First-principles data

According to HSE06 hybrid DFT, PtRu5Nb4 [C2/m] has a calculated bandgap of 0.00 eV. According to vdW-DF2, In4AlP3Bi2 [I-4m2] has an average volume per atom of 32.8 Å^3/atom. According to PBEsol+DMFT, D022 niobium trialuminide has a highest long-lived on-site d-electron moment in the paramagnetic (PM) phase of 0.000 Bohr magnetons, an instantaneous d-shell moment (maximum over sites) of 1.700 Bohr magnetons and a m*/m_band of 1.084. At the r2SCAN meta-GGA level, L12 titanium trialuminide [Pm-3m] (under biaxial strain of +1.5% in the (001) plane, other dimensions fixed) shows a DOS near EF (about ±0.2 eV) of 0.567 states/eV per atom, a mean Fermi speed of 5.319 10⁵ m/s, an elastic strain energy of 5.698 meV atom⁻¹ and an average in-plane stress (σxx + σyy)/2 (tensile > 0) of 3.928 GPa. At the rVV10 level, Ni2TiPdGe2 [P-6m2] shows a DOS near EF (about ±0.2 eV) of 0.792 states/eV per atom. According to MS2, MgHfO3 (magnesium hafnate) [P4mm] (remark: doubtful) has an orientationally averaged effective hole mass (harmonic average) of 1.753 m₀. At the r2SCAN meta-GGA level, Al4Cu3IrTa4 [Amm2] (pressurized to 10 GPa) shows a lattice parameter a of 7.958 angstrom, a unit-cell edge length b of 4.953 angstrom, a c of 8.502 angstrom, a density ρ of 12.04 g/cc and a nearest-neighbor distance averaged over all atoms of 2.534 angstrom. According to mBEEF, VIn3O6 [R3] (spins alternating (10-11) planes) has a magnetization M of 0.00 μB/atom. According to LAK, PbSi2Ge3 [C2221] has a calculated bandgap of 0.48 eV. According to MS1, Pd4Si [P4/nmm] has a DOS near EF (about ±0.2 eV) of 0.390 states/eV per atom. According to GGA-PBEsol, CoSr3C3P2N [Pm] has a formation energy per atom of -0.34 eV atom⁻¹. According to optPBE-vdW, MnLa2ZnO6 [R-3] has a magnetization M of 0.30 μB/atom. At the r2SCAN meta-GGA level, LiZrPdIn [P-43m] shows an average volume per atom of 17.6 Å^3/atom. According to r2SCAN meta-GGA, delta2-molybdenum mononitride (shear strain of +3.6% between the [11-20] and [1-100] directions) has a nearest-neighbor distance averaged over all atoms of 2.170 angstrom, a shortest center-to-vertex distance in the N coordination polyhedron of 2.170 angstrom and a longest N bond length in the first coordination shell of 2.178 angstrom. At the r2SCAN meta-GGA level, Mn3CrNb4 [P4/mmm] shows a DOS near EF (about ±0.2 eV) of 0.842 states/eV per atom, a spin polarization near EF of -10.89 % and a max. atomic spin moment ms of 2.210 Bohr magnetons. According to HSE06 hybrid DFT, C4H7I2NSe2 [Cc] has an average volume per atom of 18.3 Å^3/atom. According to GGA-PBEsol, HfCaN2 [I41/amd] has a strong-absorption onset (α = 10 μm⁻¹) of 1.661 eV, a R at 589 nm of 32.15 %, a real refractive index (589 nm) of 3.398, an extinction coefficient κ (λ = 589 nm) of 0.831, a real refractive index (193 nm) of 2.000 and an extinction coefficient κ (λ = 193 nm) of 1.671. According to GGA-PBEsol, ScPb2TaO6 [P4/mmm] (at 16 GPa) (remark: doubtful) has a conduction-band effective mass of 0.41 m₀. According to r2SCAN meta-GGA, Ag3Ni3La2Sr [P-62m] has a formation energy per atom of -0.14 eV atom⁻¹. According to GGA-PBEsol, CuCoCa2O4 [Cmmm] has a magnetization M of 0.30 μB/atom. According to PET-OMat-S (machine-learned potential), MnGe3S2Te2 [R-3m] has an average volume per atom of 22.7 Å^3/atom. According to PBEsol+U, BiCu2NdO2Se2 [P4mm] (remark: doubtful) has an orientationally averaged effective hole mass (harmonic average) of 1.282 m₀. At the PBEsol+U level, Mn3SrO4 [Cmmm] shows a DOS near EF (about ±0.2 eV) of 0.260 states/eV per atom, a spin polarization near EF of 11.40 % and a max. atomic spin moment ms of 4.324 Bohr magnetons. According to MACE-MPA-0 (machine-learned potential), Al3GaTlO8 [Cm] has a lowest optical-branch frequency at the BZ center (negative for an imaginary mode) of 85.58 cm⁻¹. According to PET-OMat-S (machine-learned potential), Al4NiCoRu2 [P4mm] (keeping the Ru2PtNiAl4 lattice) has an elastic stiffness c44 of 91.66 GPa, a polycrystalline Poisson's ratio ν (Hill average) of 0.254, a longitudinal sound velocity vl (polycrystalline) of 6.117 km s⁻¹, a polycrystalline transverse sound velocity of 3.512 km s⁻¹ and a Debye temperature (elastic) of 488.1 K. At the r2SCAN meta-GGA level, Y6Si2PTe3 [C2/m] (biaxially strained by +3% in the (001) plane) shows a lattice parameter a of 19.18 angstrom, a unit-cell edge length b of 4.327 angstrom, a c of 8.436 angstrom, a density ρ of 4.953 g/cc, a nearest-neighbor distance averaged over all atoms of 2.955 angstrom and a shortest center-to-vertex distance in the Si coordination polyhedron of 2.875 angstrom. According to GGA-PBEsol, SnGeO4 [I-4] has a formation energy per atom of -1.49 eV atom⁻¹. According to TASK, CBrN [I4mm] (remark: doubtful) has an orientationally averaged effective hole mass (harmonic average) of 1.644 m₀. According to DFT-LDA, NaNCO [R3m] (biaxially strained by -2.4% in the (0001) plane) has an average volume per atom of 12.4 Å^3/atom. Experimentally, unstrained NaNCO (R3m) has a volume of 13.93 Å³/atom (diffraction). According to LAK, Zr3MgN4 [I4/mmm] has a calculated bandgap of 0.00 eV. According to GW (G0W0 from r2SCAN), Al2In4P5As [P3m1] has a calculated minimum direct band gap of 1.572 eV. According to r2SCAN meta-GGA, Fe13Ge3 [Pm-3m] (+1.5% uniaxial strain along [111]) has a magnetization M of 1.96 μB/atom.